Computed values

compound & space group & case & method & remark & highest Γ-point phonon frequency [cm^-1] & experimental value \\
\hline
rhombohedral CsRbSn2O3 & R-3m & (10-10)-plane biaxial strain: -2.4% & r²SCAN & without LO-TO splitting & 707 & - \\
hexagonal Sr2Ag2PAs & P-6m2 & pressurized to 1 GPa & PBEsol & without LO-TO splitting & 233 & - \\
zinc-blende Si0.5Ge0.5 & - & uniaxial strain ∥ [110]: +2.25% & WC & without LO-TO splitting & 408 & Si0.5Ge0.5 (diamond-type random alloy, Fd-3m): highest zone-centre phonon 490 cm⁻¹ (film, 300 K, Raman scattering) \\
NbTi2InB & P4/mmm & - & PET-OMat-S (machine-learned potential) & without LO-TO splitting & 677 & - \\
rhombohedral Cd2Zn3SSe4 & R3m & (11-20)-plane biaxial strain: -4.5% & Stillinger-Weber (force field) & without LO-TO splitting & 444 & - \\
tetragonal Lu2Pd2PBiO2 & P4mm & in the La2Pd2PBiO2 lattice & PBEsol & without LO-TO splitting & 448 & - \\
orthorhombic ordered ZnSe0.75Te0.25 & Pmm2 & - & r2SCAN+rVV10 & without LO-TO splitting & 240 & - \\
Ti6PdAg & Pm-3 & - & r²SCAN & without LO-TO splitting & 288 & - \\
YHBrI & P63mc & - & HSE06+D3 & without LO-TO splitting & 1021 & - \\
tetragonal Ba2Sc2O5 & P4/mmm & pressurized to 3 GPa & rigid-ion Morse (force field) & without LO-TO splitting & 877 & - \\
tetragonal ordered CdS0.6Se0.4 & I-4m2 & uniaxial strain ∥ [001]: -2% & Stillinger-Weber (force field) & without LO-TO splitting & 384 & - \\
trigonal GeRu2O6 & P-31m & in the PbRu2O6 lattice & HSE06 & without LO-TO splitting & 592 & - \\
rhombohedral Lu2Y2GaN5 & R-3m & - & PBE0 & without LO-TO splitting & 618 & - \\
monoclinic Fe2Sb2O7 & C2/m & - & PBEsol & not the ground state; without LO-TO splitting & 802 & - \\
orthorhombic AcAg2BS4 & I222 & uniaxially strained by -3.6% along [100], zero transverse strain & PET-OMat-S (machine-learned potential) & without LO-TO splitting & 639 & - \\
In2TeS & Pmn21 & +2% uniaxial strain along [001], other dimensions held & PBEsol & doubtful: it relaxed to a cell whose proportions differ from the given one's by over 8%; without LO-TO splitting & 272 & - \\